Calculated properties

| Compound | Symmetry | Case | Functional | Calculated E_g (direct) [eV] | expt. |
|---|---|---|---|---|---|
| Mg2AsF | R-3m | at 10 GPa | HSE06 hybrid DFT | 2.569 | - |
| cubic LaAlO3 | Pm-3m | - | HSE06@PBE | 5.338 | LaAlO3 (R-3c): band gap 5.6 eV (single crystal, optical measurement) |